Simulation summary

formula	symmetry	case	theory	remark	result	experiment
TiO2-II	Pbcn	-	rigid-ion Morse (force field)	-	average volume per atom 10.4 A^3/atom	TiO2 (P42/mnm): volume = 10.41 Å³/atom (diffraction)
half-Heusler TiPtGe	-	+0.5% biaxial strain in the (111) plane	PBEsol	without LO-TO splitting	highest optical phonon frequency at Γ 246 1/cm	-